Task: estimate the DFT (PBEsol) result for InGaP2 [Cm] (+1.5% uniaxial strain along [100]).
Answer: electron band mass 0.07 m_e
When InGaP2 (alloy, F-43m) is measured, the electron mass is 0.092 m_e (film, optically detected cyclotron resonance).